DFT results

## SiGeO₄ (I4̄, #82), 1/1 SL
hybrid DFT (HSE06) results
remark: doubtful: two programs disagree under PBEsol
mean nearest-neighbor separation: 1.636 angstrom
mean bond length at the Ge site for 4-fold coordination: 1.728 angstrom

## Ba₄Sb₂Sn₂AsP (P1̄, #2), 2/2 SL
DFT (r2SCAN) results
remark: doubtful: differences from other cells or methods may come from unequal k-meshes, smearings or other settings
mean nearest-neighbor separation: 2.883 angstrom
lattice parameter a: 7.764 angstrom
b-axis lattice constant: 9.379 angstrom
c-axis length: 11.28 angstrom
average distance from P to the nearest atom: 2.548 angstrom
average distance from As to the nearest atom: 2.645 angstrom

## chalcopyrite silver thioaluminate
hybrid DFT (HSE06) results
remark: doubtful: two programs disagree under PBEsol
mean nearest-neighbor separation: 2.338 angstrom
c-axis length: 10.38 angstrom
experimental value: a = 5.69, c = 10.24 Å (experiment)

## MnFeCoGa (Pmm2, #25), 2/2 SL
DFT (r2SCAN) results
mean nearest-neighbor separation: 2.479 angstrom

## InSn (P6̄m2, #187), 3/3 SL
DFT (r2SCAN) results
remark: doubtful: the k-mesh, or the interpolation on it, may be too coarse
mean nearest-neighbor separation: 3.293 angstrom
lattice parameter a: 3.293 angstrom
c-axis length: 17.15 angstrom